- Pr3KC2Te3 (space group No. 20): HSE06 (remark: 4f levels left out) calculated Eg 0.00 eV
- WCa3O6 (space group No. 14): DD-RSH-CAM with spin-orbit coupling calculated Eg 5.98 eV [observed: band gap 3.6 eV (powder, diffuse reflectance)]
- MoCrO6 (space group No. 14): r2SCAN+rVV10 calculated Eg 2.48 eV
- VLi3S4 (space group No. 121): HSE06 calculated Eg 2.62 eV
- GaInAs2 (space group No. 29): r2SCAN+rVV10 calculated Eg 0.49 eV [observed: Ga0.5In0.5As (alloy, F-43m): band gap 0.72 eV (polycrystal, 300 K, direct, n = 5e16 to 2.5e18 cm-3, photoconductivity)]
- BaSi4O9 (space group No. 12): HSE06 calculated Eg 6.66 eV
- TiGeO4 (space group No. 65): DD-r2SCANH with spin-orbit coupling calculated Eg 3.39 eV
- BiSnRh4 (space group No. 31): r2SCAN+rVV10 calculated Eg 0.00 eV